## PtAu2AgIn2 in R3m, #160, P = 3 GPa
r2SCAN results
theoretical band gap Eg: 0.0 eV

## hexagonal molybdenum monophosphide
PBEsol results
theoretical band gap Eg: 0.0 eV
measured: band gap = 0 eV (a metal, no gap)

## Ca2PbCl6 in P-31m, P-31m order with 67% unlike pairs
DD-r²SCANH results
theoretical band gap Eg: 6.5 eV

## HfMo3Se2Te6 in P3m1, #156, uniaxial strain ∥ [0001]: -1.2%
HSE06 results
theoretical band gap Eg: 0.0 eV

## SrRuTeO6 in P312
HSE06 results
theoretical band gap Eg: 1.9 eV

## SrAgTeCl in P4/nmm, #129
r²SCAN0 results
theoretical band gap Eg: 3.3 eV

## LaY4 in Cmmm, #65
HSE06 results
theoretical band gap Eg: 0.0 eV

## Mg2Sc6O in Fm-3m, -4.5% biaxial strain in the (110) plane, other dimensions held
HSE06 results
theoretical band gap Eg: 0.0 eV

## InSbTe2 in C2/m
sX-LDA results
theoretical band gap Eg: 0.5 eV

## titanium(IV) oxide(B), uniaxial strain ∥ [100]: +0.5%
HSE06 results
theoretical band gap Eg: 4.4 eV
measured: TiO2 (TiO2 (B), C2/m): band gap = 3.0 eV (n-type)

## GaAl3P4 in P-43m
LDA results
theoretical band gap Eg: 1.5 eV